DFT results

Task: estimate the GW (G0W0 from PBEsol) result for tetragonal BaSrAg2Te2F2 in P4mm, tetragonal.
Answer: calculated band gap 2.30 eV

Task: estimate the HSEsol result for CsLaSeTe in R3m.
Answer: calculated smallest direct gap 2.802 eV

When ZrNBr (R-3m) is measured, a = 3.64, c = 29.27 Å (single crystal, single-crystal X-ray diffraction).
Q: What does r2SCAN+D3(BJ) give for beta-zirconium nitride bromide?
A: The lattice constant a is 3.641 Å, the lattice constant c is 29.28 Å, the density is 5.487 g/cm³ and the mean distance to the nearest neighbour is 2.392 Å.

As measured, WS2 (R3m) has a volume of 17.74 Å³/atom (diffraction).
Q: What does r2SCAN+rVV10 give for hexagonal tungsten(IV) sulfide (WS2) in P-6m2, hexagonal?
A: The volume is 19.8 Å³ per atom.

Task: estimate the MACE-MPA-0 (machine-learned potential) result for monoclinic Ge6SnS3Se4 in Cm, monoclinic.
Answer: bulk modulus 35 GPa

Q: What does MACE-MPA-0 (machine-learned potential) give for monoclinic SrCaO4 in C2, monoclinic?
A: The shear modulus (Hill average) is 36.27 GPa, the Young's modulus (Hill average) is 95.35 GPa, the Poisson's ratio (Hill average) is 0.315, the longitudinal speed of sound in a polycrystal is 6.020 km/s, the transverse speed of sound in a polycrystal is 3.132 km/s and the elastic Debye temperature is 429.4 K.

Task: estimate the HSE06 hybrid DFT result for orthorhombic Mg2CdS2Te in Cmc2_1, orthorhombic.
Answer: energy of formation -1.15 eV per atom

Q: What does GGA-PBEsol give for trigonal Cu3In2 in P-3m1, trigonal?
A: The volume is 16.4 Å³ per atom.

As measured, HfSe2 (1T, P-3m1) has a smallest direct gap of 2.02 eV (reflectivity).
Q: What does r2SCAN-L give for rhombohedral hafnium(IV) selenide (HfSe2) in R-3m, rhombohedral?
A: The calculated smallest direct gap is 1.681 eV.

Q: What does HSE06 hybrid DFT give for monoclinic Cd5Hg2STe6 in Cm, monoclinic ((001)-plane biaxial strain: -2.4%)?
A: The longest distance from Te to its first shell of neighbours is 2.851 Å and the strain normal to the (001) plane is 2.781 %.

Task: estimate the r2SCAN meta-GGA result for cubic Cu2Ge in Fm-3m, cubic.
Answer: elastic constant C44 36.07 GPa, Poisson's ratio (Hill average) 0.399, longitudinal speed of sound in a polycrystal 4.415 km/s, transverse speed of sound in a polycrystal 1.811 km/s and elastic Debye temperature 248.4 K

Q: What does PET-OMAD-S (machine-learned potential) give for trigonal La6TiNbBi10 in P-31m, trigonal ((0001)-plane biaxial strain: +1%)?
A: The energy relative to the unstrained cell is 1.811 meV/atom and the mean in-plane stress, positive in tension is 0.983 GPa.

Task: estimate the TM result for orthorhombic Os3O6Br5Cl in Fmm2, orthorhombic (+2% axial strain in the [100] direction).
Answer: density of states within about 0.4 eV of the Fermi level 0.678 states/eV per atom

Q: What does HSE06 hybrid DFT give for triclinic Cd2Hg4Se3S3 in P1, triclinic ((010)-plane biaxial strain: -1%)?
A: The calculated band gap is 0.65 eV.

Task: estimate the OFR2 result for tetragonal CrMnRh4Al2 in P4/mmm, tetragonal.
Answer: calculated band gap 0.00 eV

Q: What does rVV10 give for C3H5N3O8 in Cmc21?
A: The lowest optical phonon at the zone centre (negative if imaginary) is 33.71 cm⁻¹.

Task: estimate the GGA-PBEsol result for Na2MgZrSeS3 in Pm (remark: doubtful).
Answer: static permittivity 27.7

Q: What does MACE-MPA-0 (machine-learned potential) give for tetragonal GdSc2ZnN in P4/mmm, tetragonal?
A: The energy of formation is -0.90 eV per atom.

Task: estimate the r2SCAN meta-GGA result for rhombohedral TiNbC in R3m, rhombohedral.
Answer: density 6.194 g/cm³, mean distance to the nearest neighbour 2.136 Å, lattice constant a 6.138 Å, lattice constant c 15.07 Å and mean distance from the Nb site to its 3 nearest neighbours 2.184 Å

Q: What does GGA-PBEsol give for tetragonal SrNbPO2 in P4/mmm, tetragonal?
A: The density of states within about 0.2 eV of the Fermi level is 0.116 states/eV per atom.

Q: What does TPSSh give for Cs2TiClBr5 in I4mm?
A: The calculated band gap is 2.48 eV.

Q: What does HSE06 hybrid DFT give for tetragonal Co2RhAl in P4/mmm, tetragonal?
A: The lowest optical phonon at the zone centre (negative if imaginary) is 162.1 cm⁻¹.

Q: What does r2SCAN meta-GGA give for orthorhombic HfV2C in Cmcm, orthorhombic?
A: The volume is 12.6 Å³ per atom.

Q: What does r2SCAN meta-GGA give for monoclinic SnGe4SiN8 in Pm, monoclinic?
A: The shortest distance from Sn to its first shell of neighbours is 1.948 Å and the longest distance from Sn to its first shell of neighbours is 2.012 Å.

Q: What does r2SCAN+D3(BJ) give for trigonal AuGa2Sb3As6 in P3m1, trigonal?
A: The volume is 27.9 Å³ per atom.

Task: estimate the DSH result for orthorhombic AgHgSI in Pmma, orthorhombic ((001)-plane biaxial strain: +2.4%).
Answer: calculated band gap 2.80 eV

Q: What does MACE-MPA-0 (machine-learned potential) give for MgMnO3 in Cmcm (remark: not the ground state)?
A: The volume is 14.3 Å³ per atom.

Task: estimate the HSE06 hybrid DFT result for orthorhombic Sr2LiCuP2 in Pmm2, orthorhombic.
Answer: calculated smallest direct gap 0.597 eV

Q: What does r2SCAN meta-GGA give for monoclinic Sc3InN4 in C2/c, monoclinic ((001)-plane biaxial strain: -1.5%)?
A: The hole mass (harmonic mean over directions) is 0.618 m_e, the energy relative to the unstrained cell is 8.451 meV/atom and the mean in-plane stress, positive in tension is -7.473 GPa.

Task: estimate the EAM (force field) result for tetragonal CuTa4W5 in P4/mmm, tetragonal.
Answer: elastic constant C44 116.3 GPa, Poisson's ratio (Hill average) 0.315, longitudinal speed of sound in a polycrystal 4.627 km/s, transverse speed of sound in a polycrystal 2.405 km/s and elastic Debye temperature 316.0 K

In the lab, unstrained Ta2SnO6 (Cc) shows a volume of 12.85 Å³/atom (diffraction).
Task: estimate the r2SCAN meta-GGA result for Ta2SnO6 in C2/c (-2% uniaxial strain along [010]).
Answer: volume 12.9 Å³ per atom

Q: What does LDA (VWN) give for cubic PuSn in Fm-3m, cubic (remark: not the ground state)?
A: The net moment is 2.64 μB per atom.